GaB4P4Sb (space group I-4)
functional: DFT-HSE06
computed widest gap in the density of states around E$_F$: 1.687 eV
computed E$_{LUMO}$ − E$_{HOMO}$: 1.687 eV

MnZn$_2$PN$_4$ (space group Fmm2), P-site Sn (Sn$_\text{P}$), substitution level 1/4
functional: PBE0
remark: doubtful
computed widest gap in the density of states around E$_F$: 0.748 eV
net spin magnetisation per cell: 0.250 μ_B
highest spin magnetic moment among all atomic sites: 3.906 μ_B

ZnTe (space group F-43m), Cd substituting for Zn, 12.5% Cd
functional: DFT-HSE06
computed widest gap in the density of states around E$_F$: 1.991 eV
computed E$_{LUMO}$ − E$_{HOMO}$: 1.991 eV
measured: undoped ZnTe (F-43m): band gap 2.28 eV (298 K)

pyrochlore Sn$_2$Gd$_2$O$_7$, Gd-site Sr (Sr$_\text{Gd}$), substitution level 1/8
functional: DFT-HSE06
computed widest gap in the density of states around E$_F$: 4.204 eV
computed E$_{LUMO}$ − E$_{HOMO}$: 0.000 eV
net spin magnetisation per cell: 48 μ_B
highest spin magnetic moment among all atomic sites: 6.847 μ_B
measured: undoped Sn2Gd2O7 (Fd-3m): band gap 4.9 eV (experimental value quoted from Pei et al.)

AgTe$_3$I (space group Pmna), Te-site Sb (Sb$_\text{Te}$) (3-fold site), substitution level 1/24
functional: DFT-HSE06
computed widest gap in the density of states around E$_F$: 1.319 eV
computed E$_{LUMO}$ − E$_{HOMO}$: 0.000 eV

Na$_5$H$_4$F (space group R$\bar{3}$m), neutral Na vacancy (V$_\text{Na}$) (site 3 of 3), supercell size: 30 atoms
functional: DFT-PBEsol
computed widest gap in the density of states around E$_F$: 3.332 eV
computed E$_{LUMO}$ − E$_{HOMO}$: 0.000 eV

Sc2Te3 (space group C2/m)
functional: r2SCANh+SOC
computed widest gap in the density of states around E$_F$: 0.429 eV
computed E$_{LUMO}$ − E$_{HOMO}$: 0.429 eV

CdPb$_3$S$_4$ (space group Imm2)
functional: DFT-HSE06
computed widest gap in the density of states around E$_F$: 1.502 eV
computed E$_{LUMO}$ − E$_{HOMO}$: 1.502 eV

In$_3$Cu$_4$ScO$_8$ (space group P2/m), O-site S (S$_\text{O}$) (site 2 of 4), substitution level 1/16
functional: DFT-PBEsol
computed widest gap in the density of states around E$_F$: 0.446 eV
computed E$_{LUMO}$ − E$_{HOMO}$: 0.446 eV

Al$_4$In$_2$As$_3$Sb$_3$ (space group P3m1), Sb-site Bi (Bi$_\text{Sb}$) (site 3 of 3), substitution level 1/12
functional: r2SCAN0
computed widest gap in the density of states around E$_F$: 1.091 eV
computed E$_{LUMO}$ − E$_{HOMO}$: 1.091 eV

wurtzite CdS (space group P63mc), Re substituting for Cd, 1 in 18
functional: DFT-HSE06
computed widest gap in the density of states around E$_F$: 1.402 eV
computed E$_{LUMO}$ − E$_{HOMO}$: 0.000 eV
measured: undoped CdS (wurtzite, P63mc): band gap 2.42 eV (at Γ)

In5GaP6 (space group C222)
functional: DFT-HSE06
computed widest gap in the density of states around E$_F$: 1.522 eV
computed E$_{LUMO}$ − E$_{HOMO}$: 1.522 eV

ordered In$_{0.125}$Ga$_{0.875}$N (space group Pm), N-site C (C$_\text{N}$) (site 7 of 8), substitution level 1/16
functional: PBEsol+D3(BJ)
computed widest gap in the density of states around E$_F$: 1.277 eV
computed E$_{LUMO}$ − E$_{HOMO}$: 0.000 eV

PdFr$_2$Br$_6$ (space group Fm$\bar{3}$m), neutral Br vacancy (V$_\text{Br}$), supercell size: 36 atoms
functional: DFT-HSE06
computed widest gap in the density of states around E$_F$: 1.352 eV
computed E$_{LUMO}$ − E$_{HOMO}$: 1.352 eV
net spin magnetisation per cell: 1 μ_B
highest spin magnetic moment among all atomic sites: 0.459 μ_B

beta-GaS (space group P63/mmc), Ca substituting for Ga, 1 in 16
functional: HSE06+D3(BJ)
computed widest gap in the density of states around E$_F$: 1.165 eV
computed E$_{LUMO}$ − E$_{HOMO}$: 1.165 eV
net spin magnetisation per cell: 1 μ_B
highest spin magnetic moment among all atomic sites: 0.168 μ_B
measured: undoped GaS (P63/mmc): band gap 2.5 eV

SnSrO$_3$ (space group C222$_1$), O-site N (N$_\text{O}$) (site 1 of 4), substitution level 1/24
functional: r2SCAN50
remark: doubtful
computed widest gap in the density of states around E$_F$: 5.512 eV
measured: undoped SnSrO3 (perovskite, Pnma): optical gap 4.06 eV